compound & space group & system & experiment & functional & result \\
\hline
tellurantimony (Sb2Te3) & - & - & bulk modulus = 40 GPa (equation of state with B' = 4.0) & r2SCAN+D4 & incompressibility 28 GPa \\
Ca2Ni2Cu & #64 & - & - & r2SCAN+rVV10 & mean atomic volume 18.0 Å³ per atom \\
LuP3O9 & #9 & - & - & HSE06 hybrid DFT & calculated direct band gap 7.72 eV \\
Sc2SiTe & #194 & temperature: 300 & - & Boltzmann equation in r2SCAN & average frequency-normalised phonon broadening at 300 K at the r2SCAN level 0.7 %; ratio of coherence conductivity κc to total lattice thermal conductivity κL at 300 K (BTE with the r2SCAN functional) 1.10 % \\
LuYO2(O2) & #8 & temperature: 300 & - & Boltzmann equation in the hybrid HSE06 & mean phonon thermal conductivity at 300 K from Boltzmann transport with the HSE06 hybrid functional 14.60 W/(m K); min. principal κL (300 K, BTE, HSE06) 11.68 W/(m K); κL,max/κL,min at 300 K (HSE06, BTE) 1.40; average fractional linewidth Γ/ω at T = 300 K from the HSE06 phonon BTE 1.28 %; off-diagonal fraction κOD/κL at 300 K from phonon Boltzmann transport at the HSE06 level 1.11 % \\
Sc2BiTe & #194 & - & - & r2SCAN+rVV10 & Ep,mid/Ep,max of the three principal plasma energies 1; flat-surface solar absorptance 60 %; visible light transmittance of a film 10 nm thick 42 %; −Re(ε)/Im(ε) at a wavelength of 1064 nm 0.00; reflectivity R(λ = 1064 nm) 40 %; variation of reflectance R with polarisation at 1064 nm 4 points \\
Ba5Ag6 & Cmmm & - & - & phonons alone in r2SCAN, at 300 K & conduction-electron mean free path at 300 K calculated with r2SCAN plus any correction for spin-orbit interaction 7.3 nm; intrinsic (phonon-limited) resistivity ρe-ph at T = 300 K (r²SCAN plus SOC correction, if any) 42.84 μΩ-cm \\
CuNiMnO4 & Imma & - & - & derived from displacements and Berry phases for the dielectric response (r2SCAN+U) & lowest IR-active phonon frequency 89 cm-1 \\